First-principles data

| Crystal | Space group | System | Functional | Remark | Result | experiment |
|---|---|---|---|---|---|---|
| aluminum bromide | C2/m | 2D form, thickness of 2 layers | PBEsol+D3(BJ) | - | electron affinity 2.79 eV | - |
| TaNb3N4 | P-6m2 | B substituting for N (next to 6 Nb), 1 in 16 | PET-OMat-S (machine-learned potential) | - | substitution energy E_sub 2.47 eV | - |
| ZnCd2MgTe4 | Cm | (010) facet, film 11.5 angstroms in thickness | MS2 | - | IP 5.55 eV | - |
| Mn3FeCo4P4 | Pm | - | PBEsol | - | E_form -0.71 eV per atom | - |
| alpha-quartz SiO2 | P3221 | F substituting for O, 1 in 18 | PBEsol | - | net spin magnetization integrated over the cell 1 Bohr magnetons; maximum site-projected spin moment 0.094 Bohr magnetons | - |
| TiAl | P4/nmm | (100) surface, 7.0 Å film | LDA | - | DOS near E_F (about ±0.2 eV) 0.915 states/eV per atom | - |
| TiHfN2Cl2 | Pmm2 | neutral vacant nitrogen site (VN) (site 1 of 2), pure-element reservoirs, 24-atom supercell | PBEsol | doubtful: it includes the strain energy of another functional's geometry | ΔE_f 3.53 eV | - |
| Al3Ag | P4/mmm | neutral interstitial aluminum (Al_{i}), Ag-rich chemical potentials, 32 atoms per supercell, biaxial ε_∥ = -1% in (001) | PBE | - | ΔE_f 2.66 eV | - |
| alpha-germanium | - | (001) facet, H-terminated 5.7 Å slab | PET-OMat-S (machine-learned potential) | - | γ (relative to bulk and molecular H2) 0.465 J/m^2 | - |
| FeLaSi | P4/nmm | (100) facet, film 4.0 angstroms in thickness | r²SCAN+rVV10 | doubtful: it includes the strain energy of another functional's geometry | specific surface energy 1.35 J/m^2 | - |
| CoMnSb6 | C2/m | neutral cobalt on the manganese site (CoMn), periodic cell with 32 atoms | PBEsol | - | DOS near E_F (about ±0.4 eV) 0.400 states/eV per atom; spin polarization ratio near the Fermi energy -65.05 %; net spin magnetization integrated over the cell 5.971 Bohr magnetons; maximum site-projected spin moment 2.160 Bohr magnetons | - |
| AlAuTe2 | R3m | - | SevenNet-0 (machine-learned potential) | - | polycrystalline shear modulus in the Voigt-Reuss-Hill approximation 8.29 GPa; E_Hill 23.43 GPa; C11 54.55 GPa; C12 38.27 GPa; C13 38.49 GPa; C33 64.12 GPa | - |
| Zr2Hf3N5 | R-3m | neutral vacant hafnium site (VHf) (site 1 of 2), periodic cell with 40 atoms | PBEsol | - | DOS near E_F (about ±0.4 eV) 0.280 states/eV per atom | - |
| ZrTiO4 | Pc | - | HSE03 | - | calculated bandgap energy 4.20 eV | ZrTiO4 (alloy, Pbcn): band gap = 3.65 eV (diffuse reflectance at room temperature) |
| geversite (platinum diantimonide) | - | - | r2SCAN | - | DOS near E_F (about ±0.4 eV) 0.136 states/eV per atom | - |
| BiCu3S3 | P2_12_12_1 | - | PBE | - | E_form -0.21 eV per atom | formation enthalpy = -209.9 kJ/mol, or -0.3108 eV/atom (298 K, EMF) |
| In3NAsSb | P3m1 | (11-20) facet, film 4.2 angstroms in thickness | PBEsol | doubtful: it includes the strain energy of another functional's geometry | specific surface energy 0.23 J/m^2 | - |
| Ga2S2Te | I4_1md | tin-on-gallium substitution (SnGa), 1 out of 12 | vdW-DF-C09 | - | net spin magnetization integrated over the cell 0.990 Bohr magnetons; maximum site-projected spin moment 0.355 Bohr magnetons | - |
| 1H-CaAlSi | P-6m2 | (11-20) surface, 6.3 Å film | PBEsol | - | specific surface energy 1.14 J/m^2 | - |
| SnSi5Ge6 | C2 | Ga substituting for Sn, 1 in 4 | r2SCAN | - | calculated largest spacing between adjacent energy levels near the Fermi level 0.633 eV; calculated HOMO-LUMO energy gap ΔE_HL 0.000 eV | - |
| CoCuLi4O4 | P2/m | - | PBE+U | - | maximum site-projected spin moment 0.880 Bohr magnetons | - |
| Fe2SbAsS2 | P-1 | - | revPBE | doubtful: it includes the strain energy of another functional's geometry | E_form -0.27 eV per atom | - |
| Ga2AlP3 | P3m1 | (11-20) surface, 7.7 Å film | PBEsol | - | IP 5.50 eV | - |
| NbTaY2O8 | C2 | neutral vacant yttrium site (VY) (site 2 of 2), pure-element reservoirs, 24-atom supercell | MACE-MPA-0 (machine-learned potential) | - | ΔE_f 12.52 eV | - |